| Formula | Space group | System | Theory | Remark | Maximum zone-center phonon frequency (no LO-TO splitting) [1/cm] | expt. |
|---|---|---|---|---|---|---|
| 2H-TaS2 | - | - | DFT (LDA) | without LO-TO splitting | 403 | highest zone-centre phonon 400 cm⁻¹ (2H, Raman spectroscopy) |
| Si3Ge2Sn | #156 | +3.6% biaxial strain in the (0001) plane, other dimensions held | DFT (LDA) | without LO-TO splitting | 404 | - |